Computed values

According to rev-vdW-DF2, ordered Sr0.5Ca0.5Br2 (space group #166) has a volume of 32.1 Å3/atom.

According to DFT (PBE), Sc6In2GaN9 (space group #162) has a volume of 11.7 Å3/atom.

According to MACE-MPA-0 (machine-learned potential), LiCdO2 (space group #166) has a volume of 11.5 Å3/atom.

According to MACE-MPA-0 (machine-learned potential), SnPbCr2O8 (space group Immm) has a volume of 11.8 Å3/atom.

According to MACE-MPA-0 (machine-learned potential), Pb2SSe (space group P3m1) has a volume of 35.2 Å3/atom.

According to PBE+D3(BJ), MoSeTe (space group #62) has a volume of 21.9 Å3/atom.

In experiments on ZrH2 (I4/mmm), the volume is 9.25 Å³/atom (diffraction). According to DFT (PBE), delta-ZrH2 has a volume of 9.2 Å3/atom.

Experiment gives PdSe2 (Pbca) a volume of 21.20 Å³/atom (diffraction). At the DFT (PBE) level, PdSe2 (space group Pa-3) shows a volume of 20.5 Å3/atom.

At the DFT (PBE) level, TiCuAl (space group #156) shows a volume of 15.0 Å3/atom.

As measured, InN (P63mc) has a volume of 15.39 Å³/atom (diffraction). According to DFT (PBEsol), rock-salt InN has a volume of 12.5 Å3/atom.

When RbCd4As3 (R-3m) is measured, the volume is 26.70 Å³/atom (200 K, diffraction). At the DFT (PBEsol) level, RbCd4As3 (space group C2/m) shows a volume of 26.5 Å3/atom.

At the r2SCAN meta-GGA level, CaMgF4 (space group #123) shows a volume of 11.7 Å3/atom.

According to GFN1-xTB (tight binding), InGa3P3As (space group #1) has a volume of 23.4 Å3/atom.

At the rSCAN level, YNi3Rh2 (space group #191) (remark: doubtful) shows a volume of 14.7 Å3/atom.

According to DFT (PBE), AuCu2AsS4 (space group P-42m) has a volume of 20.2 Å3/atom.

According to MACE-MPA-0 (machine-learned potential), SnGeSTe (space group #8) has a volume of 27.4 Å3/atom.

In the lab, FeB (Pnma) shows a volume of 8.23 Å³/atom (300 K, diffraction). According to DFT (PBEsol), beta-FeB (space group #62) has a volume of 7.8 Å3/atom.

At the DFT (PBEsol) level, SnHf2GeO8 (space group #3) shows a volume of 11.2 Å3/atom.

At the DFT (PBEsol) level, Mn2FeCo (space group #71) shows a volume of 10.7 Å3/atom.

At the DFT (PBEsol) level, TiCuAl3 (space group P3m1) shows a volume of 16.2 Å3/atom.

According to MACE-MPA-0 (machine-learned potential), Hf4Sc2FeSb2 (space group #38) has a volume of 20.9 Å3/atom.

As measured, NiSi2 (Fm-3m) has a volume of 13.17 Å³/atom (diffraction). At the PET-OMat-S (machine-learned potential) level, fluorite-type NiSi2 shows a volume of 13.3 Å3/atom.

According to DFT (PBEsol), Pb4SnSe4Te (space group #160) has a volume of 28.8 Å3/atom.

Experimentally, FeCo (Pm-3m) has a volume of 11.66 Å³/atom (diffraction). According to SevenNet-l3i5 (machine-learned potential), FeCo (space group #187) has a volume of 11.0 Å3/atom.

According to SevenNet-0 (machine-learned potential), ordered Mg0.25Zn0.75O (space group #8) has a volume of 12.4 Å3/atom.

At the CHGNet 0.3.0 (machine-learned potential) level, AgCoAlO3 (space group Imm2) (remark: not the ground state) shows a volume of 11.7 Å3/atom.

At the DFT (PBE) level, HfZr2Sn3N8 (space group C2/m) shows a volume of 13.9 Å3/atom.

According to DFT (PBE), In4BiP3 (space group #107) has a volume of 26.3 Å3/atom.

In experiments on SrTiO3 (Pm-3m), the volume is 11.85 Å³/atom (diffraction). According to rigid-ion Morse (force field), cubic SrTiO3 has a volume of 12.1 Å3/atom.

At the DFT (PBEsol) level, ScIn2GaO6 (space group #146) shows a volume of 11.6 Å3/atom.

According to r2SCAN meta-GGA, RuAl2 (space group #139) has a volume of 13.7 Å3/atom.

At the DFT (PBE) level, TaNbAs2P2 (space group #8) shows a volume of 17.3 Å3/atom.